We ran GGA-PBE on Fe substituting for Hf in BaSrHf2O6 (Cmmm) (12.5% Fe) and found that its net μ$_{spin}$ per cell is 4 μ_B and its largest atomic spin magnetic moment is 2.960 μ_B. We ran SevenNet-0 (machine-learned potential) on cubic Ag3 N1 O4 (P$\bar{4}$3n, no. 218) and found that its atomic volume is 13 Å^3/atom. We ran GGA-PBEsol on monoclinic Ge1 O6 Si2 (C2, no. 5) and found that its CBM effective mass is 0.52 m_0. When a Sc substitutional on Nb (Sc$_{\mathrm{Nb}}$) in Nb$_{2}$CP MAX phase (1 in 16) is calculated with PET-OMAD-S (machine-learned potential), the ΔE$_{sub}$ is -0.6 eV. When monoclinic C5 Hf2 Nb4 (C2, no. 5) is calculated with PET-OMat-S (machine-learned potential), the compression modulus is 222 GPa. When monoclinic ordered Ga$_{0.2}$Al$_{0.8}$As (Cm, no. 8) is calculated with GGA-PBEsol, the direction-averaged hole mass m$_{h}$ (harmonic mean) is 0.204 m_0. We ran GGA-PBEsol on the (11$\bar{2}$0) face of trigonal Se1 Sn1 Ti1 (P3m1, no. 156) (6.7 Å film) and found that its average nearest-neighbor distance is 2.559 Å, its height difference between the highest and lowest nuclei in the film is 6.244 Å and its minimum interatomic distance is 2.460 Å. We ran HSE06@PBE on the (100) face of orthorhombic Al1 Ga2 N1 P2 (Imm2, no. 44) (3.6 Å film) and found that its computed min. direct gap is 1.965 eV. We ran GGA-PBEsol on the (001) face of α-Sr$_{2}$VO$_{4}$ (I4/mmm, no. 139) (6.3 Å film) and found that its surface formation energy is 0.7 J m-2. We ran GGA-PBEsol on AlGaP2 (P-4m2) and found that its arithmetic mean of the Voigt and Reuss shear moduli is 49.11 GPa, its Hill-averaged Young's modulus is 123.7 GPa, its maximum phonon frequency at Γ (simulation cell) is 433.8 1/cm, its energy of mixing ΔE$_{mix}$ (reference states: GaP and AlP, both in space group F$\bar{4}$3m) is 4.204 meV per atom, its v$_{t}$ (polycrystal) is 3.890 km s⁻¹ and its elastic Debye temperature θ$_{D}$ is 471.9 K. When a two-dimensional crystal of ordered GaTe$_{0.5}$S$_{0.5}$ is calculated with HSE06 (remark: doubtful), the ionization energy is 5.3 eV. We ran PBE+D4 on a neutral Bi monovacancy (V$_{\mathrm{Bi}}$) (site 4 of 6) in trigonal Bi3 Se1 Te2 (P3m1, no. 156) (36-atom cell) and found that its computed largest energy gap near the Fermi level is 0.287 eV and its computed HOMO-LUMO energy gap ΔE$_{HL}$ is 0.000 eV. When a neutral S monovacancy (V$_{\mathrm{S}}$) (site 2 of 5) in monoclinic Hf3 S5 Se3 Zr1 (Pm, no. 6) (24-atom cell, from the pure elements) is calculated with PW91 (remark: doubtful: it includes the strain energy of another functional's geometry), the E$_{form}$ is 3.8 eV. We ran optB88-vdW on the (11$\bar{2}$0) face of rhombohedral Bi1 Na1 S2 (R$\bar{3}$m, no. 166) (4.1 Å film) and found that its surface formation energy is 0.5 J m-2. We ran SevenNet-l3i5 (machine-learned potential) on orthorhombic Ge1 Hf2 O8 Si1 (Immm, no. 71) and found that its atomic volume is 11 Å^3/atom. When the (010) face of orthorhombic Si2 Ta1 Ti1 (Pmc2$_{1}$, no. 26) (14.9 Å film) is calculated with GGA-PBE (remark: doubtful: it includes the strain energy of another functional's geometry), the surface formation energy is 2.4 J m-2. We ran GGA-PBE on the (110) face of L10 MnGa (9.6 Å film) and found that its work function is 4.5 eV. When orthorhombic Ge4 La3 Sc1 Si4 (C222, no. 21) is calculated with GGA-PBE, the formation energy from the elements is -0.6 eV/atom. When the (100) face of tetragonal Ag1 Cl3 Cu2 (I$\bar{4}$m2, no. 119) (3.8 Å film) is calculated with PET-OMAD-S (machine-learned potential), the surface formation energy is 0.1 J m-2. When a (001)-cut slab of Lu1 S1 (about 11 Å thick, with Sc for the outermost Lu) is calculated with GGA-PBEsol, the electronic DOS in a window of about ±0.2 eV centered on the Fermi energy is 0.611 states/eV per atom. When a Lu substitutional on Ca (Lu$_{\mathrm{Ca}}$) in tetragonal ordered Sr$_{0.5}$Ca$_{0.5}$F$_{2}$ (P4/mmm, no. 123) (1 in 4) is calculated with GGA-PBE, the unit-cell edge length a is 4.021 Å, the c-axis lattice parameter is 5.778 Å, the average distance from the impurity site to the 8 nearest atoms is 2.295 Å and the relative change in mean atomic volume is 1.286 %. We ran r2SCAN+rVV10 on monoclinic C1 N1 Ta1 W1 (Cm, no. 8) and found that its electronic DOS in a window of about ±0.4 eV centered on the Fermi energy is 0.093 states/eV per atom. When the (110) surface of ScAlN2 (P4/mmm) (8.6 Å film) is calculated with GGA-PBEsol, the surface formation energy is 1.2 J m-2. When rhombohedral InSe is calculated with SevenNet-0+D3(BJ) (machine-learned potential), the atomic volume is 30 Å^3/atom. When the (001) face of monoclinic Ga$_{2}$O$_{3}$ (22.3 Å film) is calculated with r²SCAN, the ionization energy is 7.1 eV. We ran r²SCAN on a Sr substitutional on Ba (Sr$_{\mathrm{Ba}}$) in tetragonal Ba1 Pt1 Si3 (I4mm, no. 107) (1 in 5) and found that its unit-cell edge length a is 4.411 Å, its c-axis lattice parameter is 10.01 Å, its average distance from the impurity site to the 17 nearest atoms is 3.342 Å and its relative change in mean atomic volume is -1.204 %. We ran optB88-vdW on tetragonal Ge1 Mo1 Si1 (I4mm, no. 107) (remark: doubtful: it includes the strain energy of another functional's geometry) and found that its formation energy from the elements is -0.1 eV/atom. When rhombohedral As2 Ga6 In1 Sb5 (R3m, no. 160) is calculated with PW91 (remark: doubtful: it includes the strain energy of another functional's geometry), the formation energy from the elements is -0.2 eV/atom. We ran GGA-PBE on monoclinic F5 Fe1 Ga1 (C2/m, no. 12) and found that its atomic volume is 13 Å^3/atom. When reidite (ZrSiO$_{4}$) is calculated with GGA-PBE, the atomic volume is 10 Å^3/atom. In experiments on it, the volume is 10.09 Å³/atom (diffraction). We ran r²SCAN on a neutral interstitial O atom (O$_{\mathrm{i}}$) in rhombohedral C4 Hf5 N1 (R$\bar{3}$m, no. 166) (30-atom cell) and found that its largest host-atom relaxation distance is 0.246 Å. We ran r²SCAN on a Bi substitutional on Se (Bi$_{\mathrm{Se}}$) (site 4 of 5) in a sheet of S1 Se5 Sn3 (1 in 15) and found that its unit-cell edge length a is 3.812 Å, its b is 19.83 Å, its separation of the outermost nuclei along the surface normal is 3.623 Å, its average distance from the impurity site to the 3 nearest atoms is 2.992 Å and its relative change in area per atom is 0.305 %.